* In3BP4 (space group P-43m): PET-OMAD-S (machine-learned potential) ΔH_f -0.1 eV per atom
* hexagonal MoP: PBE near-Fermi-level density of states (DOS, window half-width ≈ 0.2 eV) 0.405 states/eV per atom, ⟨v_F⟩ 6.043 10⁵ m/s
* purple plague (Al2Au) (space group Fm-3m), +1% biaxial strain in the (001) plane: EAM (force field) V/N 20 Å³ per atom; vs expt.: unstrained Al2Au (Fm-3m): volume = 18.00 Å³/atom (diffraction)
* Ti (space group P6/mmm), -1.5% biaxial strain in the (0001) plane: GFN1-xTB (tight binding) ΔE vs. the undeformed cell 6.401 meV atom⁻¹, average of the two in-plane principal stresses (tension taken as positive) -5.080 GPa